Simulation summary

At the HSE06@PBE level, the (100) surface of CdZn2Te3 [I-4m2] (6.6 Å film) shows an IP of 5.6 eV.

At the PBE level, the (11-20) surface of ordered Cd0.6Hg0.4S0.6Se0.4 [R3m] (8.6 Å film) shows an IP of 5.7 eV.

At the PBE0@PBE level, a neutral S vacancy (next to 3 Bi) in a sheet of SnBiSbS4 (28-atom cell) (remark: doubtful) shows an IP of 5.7 eV.

At the optB88-vdW level, a 2D sheet of WSSe [P-3m1] (3 layers) (remark: doubtful) shows an IP of 5.4 eV.

At the PBEsol level, the (100) surface of SiO2 [Pna21] (5.1 Å film) shows an IP of 8.4 eV. Experiment gives SiO2 (amorphous) an ionisation energy of 9.4 eV.

According to r²SCAN, the (110) surface of chalcopyrite CdGeP2 (4.0 Å film) has an IP of 5.8 eV.

At the LDA level, the (001) surface of MgC2 [I4/mmm] (14.1 Å film) shows an IP of 7.0 eV.

According to r²SCAN, the (010) surface of yellow-phase CsPbI3 (9.5 Å film) has an IP of 5.9 eV. As measured, CsPbI3 (orthorhombic perovskite, Pnma) has an ionisation energy of 6.25 eV (film, UPS with fitted band onset).

According to PBE0@PBE, the (010) surface of In2GaPAs2 [Cm] (8.3 Å film) has an IP of 5.8 eV.

According to PBEsol, the (11-20) surface of La2O2Se [P-3m1] (8.1 Å film) has an IP of 4.2 eV.

At the HSE06@PBE level, the (100) surface of ordered Ge0.5Si0.5O2 [C2] (4.2 Å film) shows an IP of 9.6 eV.

According to LDA, the (11-20) surface of BeMgO2 [P3m1] (7.6 Å film) has an IP of 5.7 eV.

At the HSE06 level, the (110) surface of Ge2Sb2Te5 [P-1] (10.1 Å film) (remark: doubtful: the step to a band edge, which was taken from another method's bands, may not hold here) shows an IP of 4.9 eV.

At the TPSS level, the (10-10) surface of wurtzite BP [P63mc] (8.3 Å film) shows an IP of 5.1 eV.

According to SCAN, the (010) surface of MgGeAs2 [Pna21] (12.6 Å film) has an IP of 5.4 eV.

According to HSE06@PBE, the (110) surface of cubic BAs (20.4 Å film) has an IP of 5.4 eV.